First-principles data

r²SCAN predicts that NbNaB2O6 in Pna21 has a crystallographic density Dx of 3.05 g/cm3, a formation energy ΔEcp relative to the most competing phases of 36 meV per atom and a cohesive energy (E_coh) of 6.33 eV/atom.

GGA-PBE gives Ru2BaSb2 in P4/nmm a crystallographic density Dx of 8.28 g/cm3, a cohesive energy (E_coh) of 4.47 eV/atom and a DOS at EF of 0.67 per eV per atom.

HSE gives InRbO2 in R-3m a calculated bandgap of 3.63 eV.

r²SCAN gives lithium metaarsenate (LiAsO3) in R-3 a formation energy of -1.66 eV/atom.

r²SCAN+U gives U2MnO6 in Immm a formation energy of -3.25 eV/atom.

HSE predicts that Mg2K3SbO6 in C2/m has a calculated bandgap of 5.02 eV.

r²SCAN predicts that Be3Lu2Si3C6 in P31m has a formation energy of -0.22 eV/atom.

r²SCAN+U predicts that NiMnF4 in Cmmm has a magnetic moment per atom of 0.50 μ_B/atom.

r²SCAN gives MoSrTl2O5 in I4mm a calculated min. direct gap of 2.55 eV.

GGA-PBE gives caesium iodide (CsI) in P-6m2 a V/N of 259.2 A^3/atom. Experiment gives CsI (Pm-3m) a volume of 47.62 Å³/atom (diffraction).

r²SCAN+rVV10 gives AgLiB2O4 in P21 a V/N of 11.2 A^3/atom.

r²SCAN gives Zn3LuCsSe5 in R3m a V/N of 26.1 A^3/atom.